Calculated properties

Crystal & Space group & Case & Functional & Remark & Result & observed \\
\hline
WMoSe4 & - & sheet & GFN1-xTB (tight binding) & - & calculated direct band gap 1.641 eV & - \\
Zn$_3$CdMg$_2$S$_6$ & No. 156 & - & HSE06@PBE & - & calculated energy band gap 2.87 eV & - \\
YLa$_5$O$_9$ & No. 8 & -3.6% biaxial strain in the (010) plane & HSE06@PBE & - & calculated energy band gap 5.48 eV & - \\
ordered In$_{0.5}$Ga$_{0.5}$As & No. 156 & - & SevenNet-l3i5 (machine-learned potential) & - & G$_{VRH}$ 24.57 GPa; Hill Young's modulus E$_H$ 63.33 GPa; elastic constant C$_{11}$ 83.00 GPa; elastic constant C$_{12}$ 33.10 GPa; elastic constant C$_{13}$ 31.85 GPa; elastic constant C$_{33}$ 89.89 GPa & - \\
rhombohedral aluminium trifluoride & - & +1.5% shear strain between [1-100] and [11-20] & optB88-vdW & - & E$_{strained}$ − E$_{unstrained}$ 0.563 meV atom⁻¹; shear stress τ 1.111 GPa & - \\
RbAgO & I4/mmm & started as I-4 & PBEsol & - & calculated direct band gap 1.504 eV & - \\
NdTlV2O8 & P4/nnc & - & PBE+U & - & mean atomic volume 12.7 Å³/atom & - \\
MgPbLi$_2$P$_2$O$_8$ & No. 147 & -1.6% uniaxial strain along [11-20] & LDA & doubtful & electron band mass 0.73 m_e & - \\
gallium monoselenide & No. 194 & - & rev-vdW-DF2 & - & mean atomic volume 21.6 Å³/atom & GaSe (P-6m2): volume 24.14 Å³/atom (diffraction) \\
elemental selenium & No. 221 & - & r²SCAN & - & electronic DOS in a window of about ±0.2 eV centered on the Fermi energy 0.460 states/eV per atom; average Fermi velocity 16.78 10⁵ m/s & - \\
Nb$_2$LiRbO$_6$ & No. 146 & on the lattice of KLiNb2O6 & HSE06@PBE & - & calculated energy band gap 5.95 eV & - \\
ordered LaCl$_{1.5}$I$_{1.5}$ & No. 38 & -0.75% uniaxial strain along [100] & optB88-vdW & - & mean atomic volume 32.5 Å³/atom & - \\
Cu$_3$AgO$_2$ & No. 166 & - & GW (G0W0 from LDA) & - & calculated direct band gap 1.465 eV & - \\
Zr$_2$SrBaO$_6$ & No. 38 & - & PBEsol & - & electron band mass 0.53 m_e & - \\
TaVO5 & P21/m & at 1.5 GPa & r²SCAN & - & calculated energy band gap 1.86 eV & - \\
TiPbCSn & No. 156 & at 2 GPa & LDA & - & net magnetization 0.08 μB/atom & - \\
CrZrHfN$_3$ & No. 107 & - & WC & - & electronic DOS in a window of about ±0.2 eV centered on the Fermi energy 0.307 states/eV per atom; degree of spin polarisation around E$_F$ 4.42 %; largest local spin magnetic moment μ$_{spin}$ 2.822 μ_B & - \\
SnSe2 & - & sheet, -1.2% uniaxial strain in its plane, at right angles to a shortest lattice vector & PBE & - & E$_{vac}$ − E$_{CBM}$ 5.31 eV & - \\
Mo$_6$WC$_7$ & No. 187 & at 4 GPa & PBE & - & calculated energy band gap 0.00 eV & - \\
ZrHf$_2$GeO$_8$ & No. 38 & - & PBE & - & ΔH$_f$ -2.89 eV/atom & - \\
AlBNP & No. 187 & - & HSE06@PBE & - & calculated direct band gap 1.495 eV & - \\
Ga$_2$NiTa & No. 139 & - & SCAN & - & electronic DOS in a window of about ±0.2 eV centered on the Fermi energy 1.113 states/eV per atom; average Fermi velocity 2.326 10⁵ m/s & - \\
BiInCs$_2$Cl$_6$ & No. 123 & +4.5% shear strain between [110] and [001] & PBEsol & - & average nearest-neighbor distance 2.927 angstrom; distance from chlorine to the closest atom in its first coordination shell 2.708 angstrom; longest Cl bond length in the first coordination shell 2.823 angstrom & - \\
ordered Sn$_{0.125}$Si$_{0.375}$Ge$_{0.5}$ & No. 8 & -0.8% biaxial strain in the (001) plane & LDA & - & E$_{strained}$ − E$_{unstrained}$ 1.615 meV atom⁻¹; mean biaxial stress (tension positive) -1.478 GPa & - \\